* trigonal AgScO₂ (P3m1): r2SCAN atomic volume 13 Å³/atom
* orthorhombic PdBaS₂ (Cmcm): HSE06 atomic volume 26 Å³/atom
* rhombohedral SnCo₄ (R3̄m): HSE06 (remark: doubtful) atomic volume 15 Å³/atom
* trigonal Pb₂Sn₂SSe₃ (P3m1): PET-OMAD-S (machine-learned potential) atomic volume 33 Å³/atom
* monoclinic C₁₀H₁₀O₂S₂ (C2/c), +1.5% equibiaxial strain in (010): r2SCAN+rVV10 atomic volume 10 Å³/atom [expt.: unstrained C10H10O2S2 (C2/c): volume = 10.54 Å³/atom (153 K, diffraction)]
* RuIrNi3Al5 (P4mm): PET-OMAD-S (machine-learned potential) atomic volume 12 Å³/atom
* tetragonal HgIr₃V₂ (P4/mmm): r2SCAN atomic volume 15 Å³/atom
* Ag2SbInSe4 (Ama2): r2SCAN atomic volume 29 Å³/atom